DFT results

[r²SCAN] K2PdH2 (space group I4/mmm): mean atomic volume = 21 Å^3/atom
[PBEsol] SrNiGeZn2 (space group Cmcm): mean atomic volume = 18 Å^3/atom
[r2SCANh] hexagonal diamond Si: mean atomic volume = 20 Å^3/atom; vs experiment: Si (Fd-3m): volume = 20.02 Å³/atom (298 K, diffraction)
[vdW-DF3-opt1] TaNb2Mo (space group Immm): mean atomic volume = 17 Å^3/atom
[optB86b-vdW+U] Cu6SiO8 (space group F-43m): mean atomic volume = 14 Å^3/atom
[PBEsol] GaInAsSb (space group P3m1): mean atomic volume = 28 Å^3/atom
[MACE-MPA-0 (machine-learned potential)] Sr2LaTaO6 (space group C2/m): mean atomic volume = 16 Å^3/atom
[optB88-vdW] TaRu3 (space group P6_3/mmc): mean atomic volume = 15 Å^3/atom
[MS-PBEl] C54 TiSi2 (space group Fddd), -3.6% biaxial strain in the (001) plane: mean atomic volume = 13 Å^3/atom; vs experiment: unstrained TiSi2 (Fddd): volume = 14.14 Å³/atom (diffraction)
[HSE06] Ti6CN5 (space group P-6m2): mean atomic volume = 10 Å^3/atom
[MACE-MPA-0 (machine-learned potential)] SrH2PbO2BrCl (space group Cm): mean atomic volume = 19 Å^3/atom
[PET-MAD-S 1.6 (machine-learned potential)] Ag5BiF8 (space group C2/m): mean atomic volume = 16 Å^3/atom
[OFR2] ScInAl2N4 (space group P2/m), (001) in-plane biaxial strain of +1%: mean atomic volume = 10 Å^3/atom
[r²SCAN] In3GaNAs3 (space group Amm2): mean atomic volume = 24 Å^3/atom
[rSCAN] AuCu (space group Pm-3m): mean atomic volume = 15 Å^3/atom; vs experiment: AuCu (P4/mmm): volume = 14.39 Å³/atom (diffraction)
[r²SCAN] AgSeF6 (space group Fm-3m): mean atomic volume = 18 Å^3/atom
[r²SCAN] Sr3FeNb2O9 (space group P-3m1): mean atomic volume = 13 Å^3/atom
[HSE06] Zr2Fe2Al (space group Immm): mean atomic volume = 16 Å^3/atom
[AM05] HfSn2GeO8 (space group Pmmm): mean atomic volume = 12 Å^3/atom
[r²SCAN] Rh2PtCuAl4 (space group C222): mean atomic volume = 14 Å^3/atom
[PBEsol] MgZn4S3Te2 (space group Imm2): mean atomic volume = 23 Å^3/atom
[PET-MAD-S 1.6 (machine-learned potential)] Cu2InAlSe4 (space group I-4): mean atomic volume = 23 Å^3/atom
[PET-OMat-S (machine-learned potential)] YZrIr2Al (space group I-4m2), [001] axis strained uniaxially by +1.2%: mean atomic volume = 20 Å^3/atom
[PBEsol] AlB3N4 (space group P-4m2), +1.2% biaxial strain in the (001) plane: mean atomic volume = 7 Å^3/atom
[PBEsol] A15 Cr3Pt (space group Pm-3n), at 6 GPa: mean atomic volume = 12 Å^3/atom; vs experiment: Cr3Pt (Pm-3n) at ambient pressure: volume = 13.08 Å³/atom (diffraction)
[r2SCAN+SOC] Mg3PtCu2 (space group P4/mmm): mean atomic volume = 15 Å^3/atom
[optB88-vdW] Cd3ZnS3Te (space group P3m1): mean atomic volume = 27 Å^3/atom
[r2SCAN+SOC] CaIrSn (space group P4/nmm), -1.5% biaxial strain in the (001) plane: mean atomic volume = 23 Å^3/atom
[r²SCAN] V3Cu (space group Cmmm), 20 GPa: mean atomic volume = 12 Å^3/atom
[LDA] GaBr2I (space group P6_3/mmc) (remark: doubtful: it relaxed to a cell whose proportions differ from the given one's by over 8%): mean atomic volume = 35 Å^3/atom
[r²SCAN] Mg3Zn2O5 (space group R-3m), +0.8% biaxial strain in the (0001) plane: mean atomic volume = 10 Å^3/atom
[rigid-ion Morse (force field)] LiNbO3-type MgTiO3 (space group R3c), +2% uniaxial strain along [11-20]: mean atomic volume = 10 Å^3/atom; vs experiment: unstrained MgTiO3 (R-3): volume = 10.25 Å³/atom (diffraction)